Simulation summary

Q: What does r2SCAN give for Sc9ThN10 in Cmmm, orthorhombic?
A: The cell volume per atom is 12 Å³ per atom.

Task: estimate the r2SCAN result for Hf5BN4 in I4/m, tetragonal.
Answer: cell volume per atom 12 Å³ per atom

Q: What does r2SCAN give for PdAs3 in Im-3, cubic?
A: The cell volume per atom is 21 Å³ per atom.

Task: estimate the r²SCAN+rVV10 result for BaBeSi2S6 in I4/mcm, tetragonal.
Answer: cell volume per atom 24 Å³ per atom

Q: What does r²SCAN+rVV10 give for NaGaAlAsTe2 in Pmm2?
A: The cell volume per atom is 27 Å³ per atom.

Task: estimate the r2SCAN result for Cd3Be12PoTe14 in Imm2, orthorhombic.
Answer: cell volume per atom 25 Å³ per atom

Q: What does r2SCAN give for Ca4HfO6 in R-3c, rhombohedral?
A: The cell volume per atom is 14 Å³ per atom.

Q: What does r2SCAN give for Ge5As4 in C2/m, monoclinic?
A: The cell volume per atom is 42 Å³ per atom.

Q: What does r²SCAN+rVV10 give for Ru3Al2Si3 in P-4n2, tetragonal?
A: The cell volume per atom is 14 Å³ per atom.

Task: estimate the r2SCAN result for TcP in Pnma.
Answer: cell volume per atom 14 Å³ per atom

Q: What does r²SCAN+U give for Ba2NiPtO6 in P-3, trigonal?
A: The cell volume per atom is 14 Å³ per atom.

Q: What does r2SCAN give for Ba4Sr5B6N12 in P-43m?
A: The cell volume per atom is 18 Å³ per atom.

As measured, LaFeO3 (Pnma) has a volume of 12.10 Å³/atom (50 K, diffraction).
Task: estimate the r²SCAN+U result for orthorhombic LaFeO3 in Pnma, orthorhombic.
Answer: cell volume per atom 12 Å³ per atom

In experiments on BeSiN2 (Pna21), the volume is 8.36 Å³/atom (diffraction).
Task: estimate the r²SCAN+rVV10 result for orthorhombic BeSiN2.
Answer: cell volume per atom 8 Å³ per atom

Q: What does PBEsol give for ScAl in Pm-3m?
A: The cell volume per atom is 19 Å³ per atom.

Q: What does r2SCAN give for MoFeAs2 in Pnma, orthorhombic?
A: The cell volume per atom is 15 Å³ per atom.

Q: What does r2SCAN give for ZrSn3O8 in Pmn21?
A: The cell volume per atom is 12 Å³ per atom.

Q: What does HSEsol give for Cs2Cu2MgZnTe4 in C222, orthorhombic?
A: The cell volume per atom is 30 Å³ per atom.

Q: What does r2SCAN give for Sc2Hf3Si3 in P63/mcm, hexagonal?
A: The cell volume per atom is 18 Å³ per atom.

Task: estimate the r2SCAN result for CaY4AgAlBi in P4/mbm.
Answer: cell volume per atom 28 Å³ per atom

Q: What does r2SCAN give for W8CdZn in C2/m?
A: The cell volume per atom is 16 Å³ per atom.

Q: What does r2SCAN give for PdAg2S in Cmcm?
A: The cell volume per atom is 17 Å³ per atom.

Q: What does r2SCAN give for Mo3Ge in P4/nmm, tetragonal?
A: The cell volume per atom is 15 Å³ per atom.

Q: What does r2SCAN give for Ni3Sn2Si2 in P21/m, monoclinic?
A: The cell volume per atom is 16 Å³ per atom.